We ran HSE06@PBE on BaO6PbZr2 (Pmm2) (+1% (001) biaxial strain) and found that its theoretical E_g^dir is 4.791 eV.

We ran PBEsol on Al2O8SbTa (Cm) and found that its theoretical E_g^dir is 3.133 eV.

When Sc2InGaO6 (R3) (+1.5% biaxial strain in the (0001) plane, other dimensions held) is calculated with PBEsol, the theoretical E_g^dir is 3.038 eV.

When elpasolite cesium silver bismuth chloride is calculated with PBE, the theoretical E_g^dir is 2.771 eV.

When InN3ScY (P3m1) (-3% uniaxial deformation along [0001], cell otherwise fixed) is calculated with PBEsol, the theoretical E_g^dir is 2.009 eV.

When BiCo2SbZr2 (R3m) is calculated with WC, the theoretical E_g^dir is 1.002 eV.

When pyrite-type AlHO2 (+2.4% uniaxial deformation along [001], cell otherwise fixed) is calculated with PBEsol, the theoretical E_g^dir is 5.097 eV.

We ran HSE06 on CdHg3Te4 (P-4m2) (+4.5% shear strain between [100] and [001]) (remark: doubtful: the step to a band edge, which was taken from another method's bands, may not hold here) and found that its theoretical E_g^dir is 0.237 eV.

We ran PBEsol on AgLuP2Zn (P3m1) (-1% uniaxial strain parallel to [0001]) and found that its theoretical E_g^dir is 0.838 eV.

In experiments on AlN (F-43m), the smallest direct gap is 5.93 eV (film, spectroscopic ellipsometry). When AlN (Fm-3m) is calculated with r2SCAN+rVV10, the theoretical E_g^dir is 6.649 eV.

We ran PBEsol on C2HfSi (P63mc) and found that its theoretical E_g^dir is 0.984 eV.

When FH2La (P6/mmm) (-3% uniaxial strain parallel to [11-20]) is calculated with GW (G0W0 from PBE), the theoretical E_g^dir is 3.639 eV.

When Al2N3Y (P-3m1) is calculated with PBE, the theoretical E_g^dir is 1.466 eV.

We ran PBEsol on Cd3Se4Zn (P-43m) and found that its theoretical E_g^dir is 0.622 eV.

When Al0.5In0.5N (alloy, wurtzite, P63mc) is measured, the optical gap is 2.56 eV (film, sputtered on sapphire, degenerate n-type 10^20-10^21 cm-3, Burstein-Moss shifted). We ran GW (G0W0 from PBE) on InAlN2 (P-4m2) and found that its theoretical E_g^dir is 2.068 eV.

We ran GLLB-SC on AlGaN2 (P3m1) and found that its theoretical E_g^dir is 4.126 eV.

As measured, In0.5Ga1.5O3 (alloy, monoclinic beta-Ga2O3 type (dominant), C2/m) has a band gap of 4.55 eV (film). We ran PBEsol on Ga3InO6 (R3) (-1.5% uniaxial strain parallel to [0001]) and found that its theoretical E_g^dir is 2.368 eV.

We ran HSE06 on GaN2Sc (P3m1) and found that its theoretical E_g^dir is 3.122 eV.

When cubic PbTiO3 (Pm-3m) (at 5 GPa) is calculated with PBE (remark: doubtful: the step to a band edge, which was taken from another method's bands, may not hold here), the theoretical E_g^dir is 1.571 eV.

We ran PBEsol on FNa2Te2Y (Cmmm) and found that its theoretical E_g^dir is 1.235 eV.

When zirconium silicate (P2) (using the TiSiO4 cell parameters) is calculated with HSE06, the theoretical E_g^dir is 6.638 eV.

We ran LDA on barium nonahydridorhenate (P63/mmc) (using the SrReH9 cell parameters) and found that its theoretical E_g^dir is 3.186 eV.

When PtS4Sn (P2/m) (-1.5% (001) biaxial strain) is calculated with r2SCAN, the theoretical E_g^dir is 1.203 eV.

When Ga2AlN3 (alloy, P63mc) is measured, the band gap is 4.09 eV (film, photoluminescence peak). We ran LDA on Ga2AlN3 (P3m1) (+2.4% biaxial strain in the (10-10) plane, other dimensions held) and found that its theoretical E_g^dir is 1.862 eV.